InNTi2 MAX phase by PBEsol -> volume 14.0 Å³/atom
tetragonal ScAu2 intermetallic (I4/mmm) by PW91 -> volume 18.4 Å³/atom
monoclinic lithium copper silver oxide LiCuAg6O4 (C2) by PBE (remark: doubtful: the cell's symmetry or starting geometry may have kept it from a lower structure) -> volume 14.8 Å³/atom
LuAgTe2 (I4/mcm) by PBEsol -> volume 23.5 Å³/atom
cubic ordered Si0.375Ge0.625 (P-43m) by Tersoff (force field) -> volume 21.6 Å³/atom
δ-NW, ε_biax = -1.5% in the (0001) plane by r2SCAN -> volume 10.1 Å³/atom; vs experiment: unstrained NW (P-6m2): volume = 10.23 Å³/atom (diffraction)
Pb2ZrTiO6 (Amm2), +0.75% biaxial strain in the (001) plane by PBEsol -> volume 13.5 Å³/atom
trigonal calcium silver gallium antimonide CaAgGaSb2 (P3m1), ε_biax = +2% in the (0001) plane by MACE-MPA-0 (machine-learned potential) -> volume 28.5 Å³/atom
monoclinic titanium ruthenium oxide TiRuO3 (Cc) by SevenNet-l3i5 (machine-learned potential) -> volume 10.4 Å³/atom
rhombohedral ordered In0.5Ga0.5AlO3 (R3) by SevenNet-l3i5 (machine-learned potential) -> volume 10.1 Å³/atom
cubic Ba (Im-3m) by PBE (remark: doubtful) -> volume 63.4 Å³/atom; vs experiment: volume = 62.50 Å³/atom (5 K, diffraction)
orthorhombic NNaO2 (Imm2) by PBEsol -> volume 13.3 Å³/atom; vs experiment: volume = 13.92 Å³/atom (diffraction)
orthorhombic ordered AgCl0.5Br0.5 (Amm2) by GFN1-xTB (tight binding) -> volume 23.4 Å³/atom
tetragonal platinum telluride PtTe (P4_2/mmc) by SCAN -> volume 25.7 Å³/atom; vs experiment: PtTe (P63/mmc): volume = 19.93 Å³/atom (diffraction)
rhombohedral ordered Si0.5Ge0.5 (R-3m) by PBE+D3 -> volume 21.9 Å³/atom
InGaSSe (P3m1), +1.2% biaxial strain in the (0001) plane by LDA -> volume 24.3 Å³/atom
orthorhombic ordered Cd0.8Hg0.2Te (Imm2) by LDA -> volume 32.6 Å³/atom
monoclinic ordered ZnS0.6Se0.4 (Cm), under uniaxial strain of +3% in the [001] direction by PBE -> volume 21.9 Å³/atom
hexagonal barium strontium niobium oxide Ba3SrNb2O9 (P6_3/mmc) by PBEsol -> volume 16.4 Å³/atom; vs experiment: volume = 16.33 Å³/atom (diffraction)
hexagonal Bi3In2Sb (P-6m2) by PBE -> volume 32.4 Å³/atom
simple cubic Ge (Pm-3m) by r2SCAN -> volume 19.1 Å³/atom; vs experiment: Ge (Fd-3m): volume = 22.64 Å³/atom (298 K, diffraction)
orthorhombic O5SbTa (Amm2) by PBE -> volume 14.1 Å³/atom
cuprite Cu2O, under uniaxial strain of -1% in the [110] direction by rigid-ion Morse (force field) -> volume 13.0 Å³/atom; vs experiment: unstrained Cu2O (Pn-3m): volume = 12.96 Å³/atom (diffraction)
Sn3GeSi2N8 (Pm), +0.75% biaxial strain in the (100) plane by r2SCAN -> volume 13.6 Å³/atom